First-principles data

| Compound | Space group | Case | measured | Method | Remark | Result |
|---|---|---|---|---|---|---|
| ScPd3H | Pm-3m | - | - | anisotropic Eliashberg theory in PBEsol | - | anisotropic Eliashberg Tc 0.0 K |
| Li2Cu3Si | R-3m | - | - | r²SCAN+rVV10 | - | E_f -0.18 eV atom⁻¹ |
| Sc2BeHg | Fm-3m | - | - | DFT-PBEsol | - | net magnetization 0.00 Bohr magnetons per atom |
| HoRh2Si2 | I4/mmm | - | volume 15.94 Å³/atom (diffraction) | DFT (r2SCAN) | - | V/N 16.1 Å³/atom |
| CdZn(CO3)2 | P-3 | - | - | DFT (r2SCAN) | - | bulk modulus 120 GPa |
| ordered Hg0.25Zn0.75Se | Pmm2 | - | - | r²SCAN+rVV10 | - | calculated bandgap 0.97 eV |
| ZrCl | R-3m | - | - | r²SCAN, from the Fermi surface | - | average plasma frequency ωp 1.15 eV |
| Pb2(HF2)(PF6)F2 | P-1 | - | - | the Bethe-Salpeter equation for an X-ray absorption spectrum (on r²SCAN's bands) | - | BSE absorption cross-section at the first P K-edge peak 1.653 Mb |
| Cu9Al16 | Fm-3m | - | - | DFT (r2SCAN) | - | calculated bandgap 0.00 eV |
| K2PdPt2Se4 | Fmmm | - | - | r²SCAN+rVV10 | - | E_f -0.75 eV atom⁻¹ |
| Li2SnGeS4 | I-42m | - | - | hybrid DFT (HSE06) | - | calculated minimum direct band gap 2.46 eV |
| defect chalcopyrite HgIn2Se4 | - | - | volume 28.00 Å³/atom (diffraction) | hybrid DFT (HSE06) | - | V/N 29.6 Å³/atom |
| BiBr3 | R-3c | - | - | DD-RSH-CAM with spin-orbit coupling | - | calculated difference between the lowest direct and fundamental band gaps (E_dir − Eg) in DD-RSH-CAM 0.00 eV |
| Rb2Mg2W3O12 | P2_13 | - | - | DFT (r2SCAN) | without LO-TO splitting | highest phonon wavenumber at q = 0 (without LO–TO splitting) 998 1/cm |
| D024 TiPd3 | P63/mmc | - | - | DFT (r2SCAN) | - | volumetric mass density 10.33 g cm⁻³; energy relative to competing phases -83 meV/atom; cohesion energy 4.90 eV atom⁻¹; DOS at the Fermi level 0.31 per eV per atom |
| Li15AgS8 | F-43m | - | - | r²SCAN+rVV10 | - | E_f -1.42 eV atom⁻¹ |
| Ca2Pd | I4/mmm | - | - | r²SCAN+rVV10 | - | E_f -0.45 eV atom⁻¹ |
| Li8Ba | P-3m1 | - | - | DFT (r2SCAN) | - | E_f 0.03 eV atom⁻¹ |
| Tl3Te4Br | P4/mmm | - | - | r²SCAN+rVV10 | - | lowest plasma energy ħω_p over all polarisations 0.11 eV; α_sol (flat surface) 36 %; plasmonic quality factor −ε1/ε2 at 633 nm 1.75; reflectance (633 nm) 70 %; reflectance contrast between polarisations at 633 nm 60 points |
| Al2SiO5 | Imm2 | - | Al2SiO5 (sillimanite, Pnma): static permittivity 4.8 (radio frequency) | DFT (r2SCAN) | - | εs 4.2 |
| Cs2PdI4 | Immm | - | - | r²SCAN+rVV10 | - | volumetric mass density 3.92 g cm⁻³; energy relative to competing phases 128 meV/atom; cohesion energy 2.71 eV atom⁻¹ |
| Ni5Te4 | Pmm2 | wavelength: 633, thickness: 10 | - | DFT (r2SCAN) | - | lowest plasma energy ħω_p over all polarisations 2.22 eV; second-highest principal plasma energy divided by the highest 0.75; reflectance (633 nm) 57 %; plasmonic quality factor −ε1/ε2 at 633 nm 0.44; lightness in CIE L*a*b* colour space 76; a* value 4 |
| MgB4O7 | R-3 | - | - | DFT (r2SCAN) | - | clamped-ion permittivity ε∞ computed with the r2SCAN functional 2.65 |
| ZnIn2Se3S | Amm2 | - | - | hybrid DFT (HSE06) | - | calculated minimum direct band gap 1.63 eV |
| Ga(NH2)I2 | P212121 | - | - | hybrid DFT (HSE06) | - | calculated minimum direct band gap 4.24 eV |
| AcAu2Si2 | I4/mmm | - | - | DFT (r2SCAN) | - | net magnetization 0.00 Bohr magnetons per atom |
| alpha′-Ga2S3 | Cc | - | Ga2S3 (γ, F-43m): electronic permittivity 5.8 (298 K, infrared reflectivity) | DFT (r2SCAN) | - | optical dielectric constant 5.47; lowest zone-center optical phonon frequency 74 1/cm; highest Γ-point phonon frequency including LO–TO splitting 432 1/cm; mean polar phonon frequency 138 1/cm |
| K5BiWO4 | P21 | - | - | DFT (r2SCAN) | without LO-TO splitting | highest phonon wavenumber at q = 0 (without LO–TO splitting) 949 1/cm |
| AgNbCl6 | R-3 | - | - | r²SCAN+rVV10 | without LO-TO splitting | highest phonon wavenumber at q = 0 (without LO–TO splitting) 366 1/cm |
| KEuSnF6 | P-6 | - | - | r²SCAN+rVV10 | the magnetic order is undecided | maximum on-site magnetic moment 6.04 μ_B; μ_0M_s 0.55 T; absolute value of the spin polarization at EF 92 %; energy advantage of parallel spin alignment over the best alternative arrangement 2 meV per magnetic atom |
| KI3O8 | P-421m | - | - | DD-r²SCANH with spin-orbit coupling | - | energy by which the lowest direct gap exceeds the band gap with the DD-r2SCANH functional 0.20 eV |
| elpasolite Cs2LiLaBr6 | Fm-3m | - | - | r²SCAN+rVV10 | - | V/N 35.0 Å³/atom |